Simulation summary

crystal, space group, method, result, experiment
PbBiO2Br, P4/mmm, DD-RSH-CAM with spin-orbit coupling, theoretical band gap 2.0 eV, "PbBiO2Br (alloy, I4/mmm): band gap = 2.3 eV (absorption edge in diffuse reflectance at ambient pressure)"
LaHSe, P63/mmc, GGA-PBE, formation energy per atom -1.5 eV per atom, -
CuFeF7, P-1, r2SCAN meta-GGA, total magnetic moment per atom 0.0 μ_B/atom, -
InTaS2, P63/mmc, r2SCAN meta-GGA, theoretical band gap 0.0 eV, -
Pb2CuReO6, P-1, r2SCAN meta-GGA, theoretical band gap 1.8 eV, -
CsCr2F6, I41/amd, r²SCAN+U, volumetric mass density 4.04 g/cm³; energy relative to competing phases 9 meV atom⁻¹; electronic DOS g(E_F) 0.15 per eV per atom, -
Pt3BrCl5, C2, HSE06 hybrid DFT, theoretical smallest direct gap 2.29 eV, -
Cs2CoPdF6, R-3m, r²SCAN+U, volumetric mass density 5.31 g/cm³; energy relative to competing phases 17 meV atom⁻¹, -
KAg3S2, P-3m1, HSE06 hybrid DFT, V/N 30 Å³ per atom, -
Li3SbS4, Pmn21, r²SCANh, V/N 22 Å³ per atom, -
K2AuAs, Cmcm, HSE06 hybrid DFT, theoretical smallest direct gap 1.58 eV, -
KRe3O2N4, Amm2, HSE06 hybrid DFT, theoretical smallest direct gap 1.14 eV, -
TlAuS3, C2/c, r²SCAN+rVV10, V/N 25 Å³ per atom, -
MgCoCrO4, Imma, r²SCAN+U, total magnetic moment per atom 0.0 μ_B/atom, -
KRuO3, Cmcm, GGA-PBE, formation energy per atom -1.1 eV per atom, -
Eu4Bi2O, I4/mmm, r2SCAN meta-GGA, V/N 30 Å³ per atom, -
CsAg3Tl2P2, R-3m, r²SCAN+rVV10, G 6 GPa; Young's modulus E 16 GPa, -
NiFeScO4, Imma, GGA-PBE, V/N 11 Å³ per atom, -
BaLa2CoS5, I4/mcm, GGA-PBE, total magnetic moment per atom 0.0 μ_B/atom, -
orthorhombic TlI, -, HSE06 hybrid DFT, theoretical smallest direct gap 2.62 eV, "band gap = 2.87 eV (single crystal, 2 K, polarised reflectance)"
RbScSe2, R-3m, r²SCAN+rVV10, V/N 27 Å³ per atom, -
NiAs-type CrTe, P63/mmc, r²SCAN+rVV10, V/N 23 Å³ per atom, volume = 21.31 Å³/atom (diffraction)
Cs3SbS3, P213, HSEsol, formation energy per atom -1.1 eV per atom, -
RbNiO2, Pna21, a study of an altermagnet's splitting in HSE06 (with r²SCAN+U's k-mesh correction), average altermagnetic splitting ⟨ΔE⟩ from HSE06 0.015 eV, -